{"compound": "C6H16Cl4N4Pt", "space_group": "No. 14", "method": "r²SCAN+rVV10", "mean atoms-in-molecules (AIM) charge on N [e]": -1.27, "mean atoms-in-molecules (AIM) charge on H [e]": 0.19, "mean atoms-in-molecules (AIM) charge on Pt [e]": 1.21, "mean atoms-in-molecules (AIM) charge on C [e]": 0.44, "mean atoms-in-molecules (AIM) charge on Cl [e]": -0.46}
{"compound": "AgC2NiO6", "space_group": "No. 15", "method": "r²SCAN+U", "electric field gradient Vzz at C [×10²¹ V/m²]": 2.81, "EFG asymmetry parameter η at the C site": 0.07}
{"compound": "Ce6Mg23P", "space_group": "Fm-3m", "method": "DFT (r2SCAN)", "5d orbital population per Ce atom (occupied states)": 2.8, "mean energy of the filled cerium 5d states measured from the Fermi level [eV]": -1.36, "4f orbital population per Ce atom (occupied states)": 1.1, "mean energy of the filled cerium 4f states measured from the Fermi level [eV]": -0.51, "3p orbital population per P atom (occupied states)": 3.7, "mean energy of the filled phosphorus 3p states measured from the Fermi level [eV]": -2.77}
{"compound": "Co5PtTi6", "space_group": "No. 71", "method": "DFT (r2SCAN)", "Co-projected spin moment magnitude from a calculation with spin-orbit coupling [μ_B]": 1.51, "spin contribution to the total magnetic moment with SOC [μB per formula unit]": 6.06}
{"compound": "AuAlBr5", "space_group": "C2/c", "method": "r²SCAN+rVV10", "mean atoms-in-molecules (AIM) charge on Au [e]": 0.47, "mean atoms-in-molecules (AIM) charge on Al [e]": 2.35, "mean atoms-in-molecules (AIM) charge on Br [e]": -0.56}
{"compound": "La4RuS2Se", "space_group": "No. 10", "method": "r²SCAN+rVV10", "La–Ru nearest-neighbor distance [Å]": 2.75, "La–S nearest-neighbor distance [Å]": 2.92, "La–Se nearest-neighbor distance [Å]": 3.01}
{"compound": "AuLaOTe", "space_group": "No. 129", "method": "DFT (r2SCAN)", "calculated smallest valence-to-conduction band separation at the same k-point [eV]": 1.22, "calculated band-gap energy (incl. SOC) [eV]": 1.05}
{"compound": "La2FePtN", "space_group": "P4/mmm", "method": "DFT (r2SCAN)", "maximum integrated spin magnetization within an atomic sphere [μ_B]": 2.22}
{"compound": "Cu2Mn3V(PO4)6", "space_group": "P1", "method": "r²SCAN+U", "3p orbital population per P atom (occupied states)": 1.0, "mean energy of the filled phosphorus 3p states measured from the valence band edge [eV]": -5.95, "2p orbital population per O atom (occupied states)": 5.0, "mean energy of the filled oxygen 2p states measured from the valence band edge [eV]": -3.79}
{"compound": "Ce2O4SeSi", "space_group": "No. 57", "method": "r²SCAN+U", "volume [Å3/atom]": 15.9, "experiment": "volume = 15.59 Å³/atom (153 K, diffraction)"}
{"compound": "NbRhTe5", "space_group": "Cmcm", "method": "r²SCAN+rVV10", "Rh 4d projected DOS at the Fermi level (states/eV per Rh atom)": 0.35, "Nb 4d projected DOS at the Fermi level (states/eV per Nb atom)": 0.40, "Te 5s projected DOS at the Fermi level (states/eV per Te atom)": 0.010, "Te 5p projected DOS at the Fermi level (states/eV per Te atom)": 0.37}
{"compound": "NaTlNiF6", "space_group": "P-31c", "method": "r²SCAN+U", "average QTAIM atomic volume of Na [Å3]": 8.4, "average QTAIM atomic volume of Tl [Å3]": 15.6, "average QTAIM atomic volume of Ni [Å3]": 8.8, "average QTAIM atomic volume of F [Å3]": 15.2}
{"compound": "Na4Sb3AsSe8", "space_group": "R-3m", "method": "r²SCAN+rVV10", "4p orbital population per Se atom (occupied states)": 4.7, "mean energy of the filled selenium 4p states measured from the valence band edge [eV]": -2.46}
{"compound": "Cu4HfSn", "space_group": "No. 216", "system": "119Sn Mössbauer spectroscopy", "method": "DFT (r2SCAN)", "Sn Mössbauer shift δ (w.r.t. CaSnO3 or SnO2) [mm/s]": 1.50, "Sn quadrupole splitting [mm/s]": 0.00}
{"compound": "Fe4Pt5", "space_group": "No. 139", "method": "DFT (r2SCAN)", "average QTAIM atomic volume of Fe [Å3]": 10.8, "average QTAIM atomic volume of Pt [Å3]": 16.9}
{"compound": "Al4BaTe7", "space_group": "No. 31", "method": "r²SCAN+rVV10 shifted to the HSE06 gap", "refractive index for 589 nm light polarised parallel to the a-axis": 2.99, "index of refraction along b at a wavelength of 589 nm": 2.90, "c-axis refractive index at 589 nm": 2.87}
{"compound": "MgS", "space_group": "No. 160", "method": "hybrid DFT (HSE06)", "calculated band-gap energy [eV]": 4.52}
{"compound": "Ba4Ir", "space_group": "Fdd2", "method": "DFT (r2SCAN)", "saturation magnetic polarisation Js [T]": 0.033, "spin polarisation P(EF) [%]": 1}
{"compound": "Ag2Au3Zn2", "space_group": "Immm", "method": "DFT (r2SCAN)", "absorption cross section per particle volume (C_abs/V) for a small sphere immersed in water, 400 to 700 nm [μm²/μm³]": 21, "absorption cross section per particle volume (C_abs/V) for a small sphere immersed in water, 700 to 1350 nm [μm²/μm³]": 3.0}
{"compound": "Hf2Ni12P7", "space_group": "No. 174", "method": "DFT (r2SCAN)", "average QTAIM atomic volume of Hf [Å3]": 12.8, "average QTAIM atomic volume of Ni [Å3]": 10.2, "average QTAIM atomic volume of P [Å3]": 13.9}
{"compound": "AgKS", "space_group": "No. 62", "method": "r²SCAN+rVV10", "elastic constant C44 [GPa]": 10.9, "elastic constant C55 [GPa]": 7.0, "elastic constant C66 [GPa]": 5.1}
{"compound": "RhTi3", "space_group": "No. 223", "method": "DFT (r2SCAN)", "absorption cross section per particle volume (C_abs/V) for a small sphere immersed in water, 400 to 700 nm [μm²/μm³]": 16, "absorption cross section per particle volume (C_abs/V) for a small sphere immersed in water, 700 to 1350 nm [μm²/μm³]": 3.4}
{"compound": "CoIr", "space_group": "No. 51", "method": "DFT (r2SCAN)", "3d orbital population per Co atom (occupied states)": 7.6, "mean energy of the filled cobalt 3d states measured from the Fermi level [eV]": -2.87, "5d orbital population per Ir atom (occupied states)": 8.0, "mean energy of the filled iridium 5d states measured from the Fermi level [eV]": -3.67}
{"compound": "Cl6Cs2CuRu", "space_group": "No. 164", "method": "r²SCAN+rVV10", "net magnetization [μB per atom]": 0.10}